Simulation summary

Compound; Space group; Functional; Remark; Result; lab value
rhombohedral LaCoO3; -; a test of r2SCAN+U's magnetic order (no splitting calculated); -; mean altermagnetic splitting in HSE06 0.000 eV; -
Cs2LiGdCl6 elpasolite; -; r2SCAN+rVV10; -; volume 28.4 Å³ per atom; -
B2O3; C2; DFT (r2SCAN); -; formation energy -2.50 eV per atom; B2O3 (phase not stated): formation enthalpy = -1272.8 kJ/mol, or -2.6383 eV/atom (298 K, crystalline)
NaBiS2; R-3m, No. 166; HSE06+D3; -; "calculated least direct gap 2.21 eV; density 5.48 g/cm³; energy above competing phases -85 meV/atom"; NaBiS2 (alloy, Fm-3m): band gap = 1.4 eV (nanostructure, optical absorption)
Cr3O5; C2/c, No. 15; r2SCAN+U; -; "largest atomic moment 2.24 μB; magnetisation 1.18 T; size of the spin polarisation at Fermi level 100 %; lead of parallel spins over the best other order 14.6 meV per magnetic atom"; -
Ti5MoSb2; I4/mcm, No. 140; DFT (r2SCAN); -; "shear modulus 40 GPa; Young's modulus 108 GPa"; -
TiTc2Si; Fm-3m; DFT (r2SCAN); -; bulk modulus 245 GPa; -
BaFe3Ge5; P6/mmm, No. 191; DFT (r2SCAN); -; "density 6.17 g/cm³; cohesive energy 4.12 eV/atom; states at Fermi level 0.353 per eV per atom"; -
chalcopyrite-type CuPN2; -; a fit to the RPA's screening (on r2SCAN's bands); -; inverse range of the screening 1.50 Å⁻¹; -
Mg3SiS4Br2; P-1, No. 2; DFT (r2SCAN); -; calculated least direct gap 3.76 eV; -
EuUO3; Pnma; DFT (r2SCAN); -; calculated band gap 0.37 eV; -
FeTiO3; R3c; r2SCAN+rVV10; -; "largest atomic moment 3.40 μB; magnetisation 0.00 T"; FeTiO3 (ilmenite, R-3): ordered moment = 4 μB (for Fe)
Co5Au; P4/nmm, No. 129; DFT (r2SCAN); the magnetic order is undecided; "largest atomic moment 2.11 μB; magnetisation 1.55 T; size of the spin polarisation at Fermi level 68 %; lead of parallel spins over the best other order 2 meV per magnetic atom"; -
CrP2O7; P21, No. 4; r2SCAN+rVV10; -; volume 12.1 Å³ per atom; -
K2TcBr6; Fm-3m, No. 225; r2SCAN+rVV10; -; "density 4.00 g/cm³; energy above competing phases 6 meV/atom; cohesive energy 3.20 eV/atom"; -
Mn2O2F; Imma, No. 74; DFT (r2SCAN); -; magnetic moment 0.15 μB per atom; -
Ge2As4Te3; P-3m1, No. 164; r2SCAN+rVV10; -; magnetic moment 0.00 μB per atom; -
CaCu3Co4O12; Immm, No. 71; DFT (r2SCAN); -; formation energy -1.23 eV per atom; -
Mn3Fe3BP2; P-62m; DFT (r2SCAN); -; magnetic moment 1.61 μB per atom; -
NaICl2; R-3m, No. 166; DFT (PBE); -; "density 2.69 g/cm³; energy above competing phases 12 meV/atom; cohesive energy 2.32 eV/atom"; -
W2Co3Ni3; P63/mmc, No. 194; DFT (r2SCAN); -; "density 13.09 g/cm³; energy above competing phases 129 meV/atom; cohesive energy 5.41 eV/atom; states at Fermi level 0.55 per eV per atom"; -
TlGa4AsP4; I-4, No. 82; r2SCAN+rVV10; -; formation energy -0.36 eV per atom; -
ZrRhZn2; Fm-3m, No. 225; DFT (r2SCAN); -; volume 15.3 Å³ per atom; -
NaBiCu2O4; Fmm2; DFT (r2SCAN); -; "largest atomic moment 0.48 μB; magnetisation 0.00 T; size of the spin polarisation at Fermi level 0.0 %; lead of parallel spins over the best other order -44 meV per magnetic atom"; -